HfWSiGe (Pmmm, #47) by MACE-MPA-0 (machine-learned potential) => elastic Debye temperature 297.3 K
Pb₂MnSn₂O₈ (P2₁/m, #11) by PBE+U => magnetic moment 0.00 μB/atom
CdI2-type TiTe₂ by vdW-DF-cx => volume 26.8 Å³/atom [expt.: volume = 26.76 Å³/atom (diffraction)]
TaNb₆P₇ (R3̄m, #166) by vdW-DF-C09 => density of states within about 0.4 eV of the Fermi level 0.707 states/eV per atom
GaAl3N4 (Pm), -2% biaxial strain in the (010) plane by GGA-PBEsol => lattice constant a 4.943 Å, lattice constant b 3.175 Å, lattice constant c 5.310 Å, density 4.119 g/cm³, mean distance to the nearest neighbour 1.879 Å, shortest distance from N to its first shell of neighbours 1.862 Å
TaNb (P4/nmm, #129), -3% biaxial (001) strain at constant perpendicular cell length by PET-OMAD-S (machine-learned potential) => energy relative to the unstrained cell 35.69 meV/atom, mean in-plane stress, positive in tension -11.62 GPa
Hf2TiWN4 (P2/m) by SCAN => density of states within about 0.2 eV of the Fermi level 0.316 states/eV per atom
Y3AlN4 (R-3m) by WC => formation energy -1.83 eV/atom